FeSi-type osmium monosilicide (P2$_{1}$3, #198) was studied in HSEsol, where its calculated smallest direct gap equals 1.204 eV. Measurements on it find a band gap of 0.34 eV (direct). the GaAlO$_{3}$(11$\bar{2}$0) surface (R3c, #161) (7.4 Å film) was studied in DFT (PBE), where its calculated smallest direct gap equals 2.185 eV. Experiment gives GaAlO3 (alloy, R-3c) a band gap of 6.45 eV (film, XPS energy-loss onset). Within HSE06@PBE, a free-standing 2D crystal of monoclinic In₄TeSeS₂ (Cm) (2 layers) is found to have a calculated smallest direct gap of 1.825 eV. Within DFT (PBEsol), the (11-20) surface of Sn2SeTe (R-3m) (4.3 Å film) is found to have a calculated smallest direct gap of 1.120 eV.